Computed values

WMoS4, sheet | GLLB-SC | calculated minimum direct band gap: 2.475 eV
orthorhombic MgSiAs2 in Pna2_1 | r²SCAN | calculated minimum direct band gap: 1.977 eV [experiment: MgSiAs2 (I-42d): band gap 1.83 eV]